Simulation summary

r²SCAN run on Pb₃S₂Se [I4/mmm] (remark: without LO-TO splitting) finished: ω_max(Γ) = 184 cm⁻¹
SevenNet-l3i5 (machine-learned potential) run on FeNiP [P6̄2m] (remark: without LO-TO splitting) finished: ω_max(Γ) = 411 cm⁻¹
GGA-PBEsol run on V₃TiC₄ [Cmmm] (remark: without LO-TO splitting) finished: ω_max(Γ) = 758 cm⁻¹
r²SCAN run on ScAgO₂ [P6₃/mmc], at 8 GPa (remark: without LO-TO splitting) finished: ω_max(Γ) = 718 cm⁻¹
GGA-PBEsol run on Cd4HgSSe4 [R3m] (remark: without LO-TO splitting) finished: ω_max(Γ) = 270 cm⁻¹
rVV10 run on Zr₃SeS₅ [R3], +0.5% biaxial strain in the (0001) plane (remark: without LO-TO splitting) finished: ω_max(Γ) = 301 cm⁻¹
GGA-PBEsol run on WFe₂Ni [P4/mmm], at 5 GPa (remark: without LO-TO splitting) finished: ω_max(Γ) = 298 cm⁻¹
HSE run on NaLiCdO2 [C2/m], +1.5% biaxial strain in the (001) plane (remark: without LO-TO splitting) finished: ω_max(Γ) = 554 cm⁻¹
PET-OMat-S (machine-learned potential) run on Hg₂Zn₃S₂Se₃ [R3m], on the lattice of Cd2Zn3S2Se3 (remark: without LO-TO splitting) finished: ω_max(Γ) = 305 cm⁻¹
GGA-PBEsol run on HfWGa₄ [F4̄3m] (remark: without LO-TO splitting) finished: ω_max(Γ) = 341 cm⁻¹
HISS run on Au₃VTe₄ [P4̄3m], on the lattice of Ag3VTe4 (remark: without LO-TO splitting) finished: ω_max(Γ) = 265 cm⁻¹
PET-OMAD-S (machine-learned potential) run on KScS₂ [R3̄m] (remark: without LO-TO splitting) finished: ω_max(Γ) = 333 cm⁻¹
MACE-MPA-0 (machine-learned potential) run on α-SnS [Pnma] (remark: without LO-TO splitting) finished: ω_max(Γ) = 281 cm⁻¹
PET-OMAD-S+D3(BJ) (machine-learned potential) run on Al₃P₂As [I4̄m2] (remark: without LO-TO splitting) finished: ω_max(Γ) = 443 cm⁻¹
GGA-PBEsol run on Li2PdGa [F-43m] (remark: without LO-TO splitting) finished: ω_max(Γ) = 426 cm⁻¹
PET-OMAD-S (machine-learned potential) run on ordered W₀.₈Mo₀.₂C [Amm2] (remark: without LO-TO splitting) finished: ω_max(Γ) = 693 cm⁻¹
GGA-PBEsol run on Li2WO4 [Fd-3m] (remark: without LO-TO splitting) finished: ω_max(Γ) = 925 cm⁻¹
r²SCAN run on Rb₂CuBi [Cmcm] (remark: without LO-TO splitting) finished: ω_max(Γ) = 217 cm⁻¹
GGA-PBEsol run on CdZn₂SeTe₂ [Imm2] (remark: without LO-TO splitting) finished: ω_max(Γ) = 212 cm⁻¹
PET-OMat-S (machine-learned potential) run on InSnP [F4̄3m] (remark: without LO-TO splitting) finished: ω_max(Γ) = 95 cm⁻¹
r²SCAN run on c-Zr₃N₄ [I4̄3d], +2% biaxial strain in the (001) plane (remark: without LO-TO splitting) finished: ω_max(Γ) = 673 cm⁻¹
BLYP run on pyrite-type ZnO₂ (remark: without LO-TO splitting) finished: ω_max(Γ) = 794 cm⁻¹
PET-OMat-S (machine-learned potential) run on Cd4Pb2SSe5 [P3m1] (remark: without LO-TO splitting) finished: ω_max(Γ) = 199 cm⁻¹
r²SCAN run on Li₆AsO₅I [F4̄3m] (remark: without LO-TO splitting) finished: ω_max(Γ) = 811 cm⁻¹
PET-MAD-S 1.6 (machine-learned potential) run on Ta₄WV [P4/mmm] (remark: without LO-TO splitting) finished: ω_max(Γ) = 225 cm⁻¹
r²SCAN run on BeCdSn₂SbAs₃ [Cm], -3.6% biaxial strain in the (001) plane, other dimensions held (remark: without LO-TO splitting) finished: ω_max(Γ) = 533 cm⁻¹
r²SCAN run on InGaPSb [Pmn2₁] (remark: without LO-TO splitting) finished: ω_max(Γ) = 341 cm⁻¹
GGA-PBEsol run on ordered Ge₀.₃Si₀.₇ [Imm2] (remark: without LO-TO splitting) finished: ω_max(Γ) = 492 cm⁻¹ [experimental value: Ge0.3Si0.7 (alloy, Fd-3m): highest zone-centre phonon = 499 cm⁻¹ (film, Raman)]
HSE run on ScPtRhZn [I4̄m2] (remark: without LO-TO splitting) finished: ω_max(Γ) = 259 cm⁻¹
GGA-PBEsol run on NiCu₃Ag₂ [P3̄m1] (remark: without LO-TO splitting) finished: ω_max(Γ) = 274 cm⁻¹
GGA-PBEsol run on Sc2SbSe [R-3m] (remark: without LO-TO splitting) finished: ω_max(Γ) = 244 cm⁻¹
rVV10 run on GeSb₂Te₄ [R3m], +1% uniaxial strain along [11-20] (remark: without LO-TO splitting) finished: ω_max(Γ) = 170 cm⁻¹ [experimental value: GeSb2Te4 (alloy, R-3m): highest zone-centre phonon = 172.5 cm⁻¹ (film, Raman scattering at 633 nm)]